Computed values

| Crystal | Space group | Functional | Result | observed |
|---|---|---|---|---|
| ZrPd2 | P6222, No. 180 | r2SCAN+rVV10 | formation energy from the elements -0.73 eV atom⁻¹ | - |
| NaCrF6 | R-3 | r2SCAN+U | V/N 13.6 Å³/atom | - |
| IrZn | P-6m2, No. 187 | r2SCAN | formation energy from the elements -0.22 eV atom⁻¹ | - |
| KNb2PS2 | P63/mmc | r2SCAN | formation energy from the elements -1.29 eV atom⁻¹ | - |
| brannerite-type ZnV2O6 | C2/m | r2SCAN | computed direct gap Eg^dir 2.65 eV | smallest direct gap 2.6 eV (powder, diffuse reflectance) |
| Na7Li | P4/nmm, No. 129 | r2SCAN | shear modulus 4 GPa; elastic modulus 10 GPa | - |
| Ga2Al2Si11C11O6(0001) surface | P3m1, No. 156 | r2SCAN+rVV10 | ionization potential (semilocal DFT) 7.40 eV; E_vac − E_CBM (semilocal DFT) 5.53 eV | - |
| Re2N3 | Cmcm, No. 63 | r2SCAN | net magnetization 0.00 μB/atom | - |